Computed values

Calculations on MnGa4 (Im-3m, No. 229) (under 2 GPa pressure) with DFT (LDA) yield a density of states within about 0.4 eV of the Fermi level of 0.496 states/eV per atom and a largest spin moment on one atom of 0.677 μB. In experiments on MnGa4 (Im-3m), the ordered moment is 0.8 μB (for Mn, at 1.5 K, by neutron powder diffraction, on a polycrystal).
Calculations on Ca3In6BiSb2 (C2/m) with DFT (LDA) yield a density of states within about 0.4 eV of the Fermi level of 0.416 states/eV per atom.
Calculations on Al2B5N6P (R3m) (+3% biaxial strain in the (0001) plane) with GFN1-xTB (tight binding) yield a density of states within about 0.4 eV of the Fermi level of 0.035 states/eV per atom, an energy relative to the unstrained cell of 16.71 meV/atom and a mean in-plane stress, positive in tension of 10.40 GPa.
With DFT-r2SCAN, we obtain for Y4Ga3Si (Cm, No. 8) a density of states within about 0.4 eV of the Fermi level of 0.633 states/eV per atom, a highest zone-centre vibration of the computed cell of 286.5 cm⁻¹ and an energy of mixing from YGa and YSi in the Cmcm structure of -13.22 meV/atom.
With DFT-r2SCAN, we obtain for LaMoO4 (C2/c, No. 15) a density of states within about 0.4 eV of the Fermi level of 0.206 states/eV per atom, a spin polarisation near the Fermi level of 97.06 %, a shear modulus (Hill average) of 52.40 GPa, a Young's modulus (Hill average) of 138.1 GPa, a largest spin moment on one atom of 0.542 μB and a Poisson's ratio (Hill average) of 0.318.
Calculations on Ca5NbO6 (C2/m, No. 12) with DFT-r2SCAN (remark: doubtful: a missing or small moment may come from starting with too little spin, or none) yield a density of states within about 0.4 eV of the Fermi level of 0.507 states/eV per atom.
With r2SCAN+SOC, we obtain for C7Ge4Si (P3m1, No. 156) a density of states within about 0.4 eV of the Fermi level of 0.102 states/eV per atom.
Calculations on TiAl3Co4 (Im-3m) with MS2 yield a density of states within about 0.4 eV of the Fermi level of 0.617 states/eV per atom.
With r2SCAN+SOC, we obtain for TiNbSi4C6 (Pmm2, No. 25) a density of states within about 0.4 eV of the Fermi level of 0.199 states/eV per atom.
Calculations on NbAu4 (Fmmm, No. 69) with TASK yield a density of states within about 0.4 eV of the Fermi level of 0.450 states/eV per atom.
With DFT-r2SCAN, we obtain for TaZr4TiN6 (P4mm, No. 99) a density of states within about 0.4 eV of the Fermi level of 0.359 states/eV per atom.
With SOGGA, we obtain for HfTiWCu (Imm2) a density of states within about 0.4 eV of the Fermi level of 0.732 states/eV per atom.
Calculations on BaCu2 (Cmmm) with DFT-PBEsol yield a density of states within about 0.4 eV of the Fermi level of 0.445 states/eV per atom and a highest zone-centre vibration of the computed cell of 171.1 cm⁻¹.
Calculations on Ce2FeCo3P4 (C222) with optB86b-vdW yield a density of states within about 0.4 eV of the Fermi level of 1.401 states/eV per atom, a spin polarisation near the Fermi level of 2.69 % and a largest spin moment on one atom of 0.635 μB.
Calculations on NbMoNi4Si6 (Pm, No. 6) with DFT-PBEsol (remark: doubtful: it relaxed to a cell whose proportions differ from the given one's by over 8%) yield a density of states within about 0.4 eV of the Fermi level of 0.402 states/eV per atom, a shear modulus (Hill average) of 81.03 GPa, a Young's modulus (Hill average) of 211.2 GPa, a highest zone-centre vibration of the computed cell of 393.6 cm⁻¹, an energy of mixing from MoNi2Si3 and NbNi2Si3 in the R3m structure of -3.520 meV/atom and a Poisson's ratio (Hill average) of 0.303.
Calculations on ZnYAl4 (P-3m1, No. 164) with WC yield a density of states within about 0.4 eV of the Fermi level of 0.476 states/eV per atom.
Calculations on ZrSnPt3Se10 (P3m1, No. 156) (under 6 GPa pressure) with rVV10 yield a density of states within about 0.4 eV of the Fermi level of 0.224 states/eV per atom.
With DFT-HSE06, we obtain for MgCd2Ir2Ag (I4mm) a density of states within about 0.4 eV of the Fermi level of 0.283 states/eV per atom and an energy of mixing from Mg3Ir2Ag and Cd3Ir2Ag in the P4/mmm structure of -4.449 meV/atom.
Calculations on Tl4O4ClFI2 (Fmm2) with r2SCAN+rVV10 yield a density of states within about 0.4 eV of the Fermi level of 0.112 states/eV per atom.
Calculations on ZrTa3SiGe3Te4 (Cm, No. 8) with rVV10 yield a density of states within about 0.4 eV of the Fermi level of 0.434 states/eV per atom, a shear modulus (Hill average) of 29.25 GPa, a Young's modulus (Hill average) of 73.91 GPa, a highest zone-centre vibration of the computed cell of 330.5 cm⁻¹, an energy of mixing from ZrTa3Si4Te4 and ZrTa3Ge4Te4 in the I4mm structure of 3.658 meV/atom and a Poisson's ratio (Hill average) of 0.264.
With optB88-vdW, we obtain for WPt2Co (Cmmm, No. 65) a density of states within about 0.4 eV of the Fermi level of 1.073 states/eV per atom, a spin polarisation near the Fermi level of -49.39 % and a largest spin moment on one atom of 1.866 μB.
With mTASK, we obtain for TiSn3S6Te2 (P3m1, No. 156) (uniaxial [11-20] strain of -4.5%) a density of states within about 0.4 eV of the Fermi level of 0.205 states/eV per atom.
Calculations on ZrRuSi (Pnma, No. 62) with HLE17 yield a density of states within about 0.4 eV of the Fermi level of 0.569 states/eV per atom.
With DFT-r2SCAN, we obtain for La2Au (Pnnm, No. 58) (using the La2Ir cell parameters) a density of states within about 0.4 eV of the Fermi level of 1.439 states/eV per atom, a Drude plasma energy (mean over directions) of 2.693 eV and a resistivity times mean free path, ρλ (mean over directions) of 19.93 10⁻¹⁶ Ω m².
With DFT (LDA), we obtain for SnMo3S5Te3 (P3m1, No. 156) (remark: doubtful) a density of states within about 0.4 eV of the Fermi level of 0.219 states/eV per atom.
With DFT-r2SCAN, we obtain for Pd3Pt2AuIn6 (Immm, No. 71) a density of states within about 0.4 eV of the Fermi level of 0.303 states/eV per atom and a highest zone-centre vibration of the computed cell of 163.2 cm⁻¹.
With optB88-vdW, we obtain for Nb6CN5 (P-6m2, No. 187) a density of states within about 0.4 eV of the Fermi level of 0.304 states/eV per atom.
Calculations on germanium diphosphide (Pa-3, No. 205) with DFT-r2SCAN yield a density of states within about 0.4 eV of the Fermi level of 0.235 states/eV per atom.
With DFT-PBEsol, we obtain for BaAg2GeSi (Fmm2, No. 42) a density of states within about 0.4 eV of the Fermi level of 0.377 states/eV per atom and a highest zone-centre vibration of the computed cell of 291.2 cm⁻¹.
With optB88-vdW, we obtain for Pt5S3Se5Te2 (P3m1, No. 156) (under 6 GPa pressure) a density of states within about 0.4 eV of the Fermi level of 0.291 states/eV per atom.
With vdW-DF3-opt1, we obtain for LaY3Fe4C4 (I4mm, No. 107) a density of states within about 0.4 eV of the Fermi level of 0.858 states/eV per atom.
With DFT-r2SCAN, we obtain for Sn4S2Se5Te (P3m1, No. 156) a density of states within about 0.4 eV of the Fermi level of 0.147 states/eV per atom.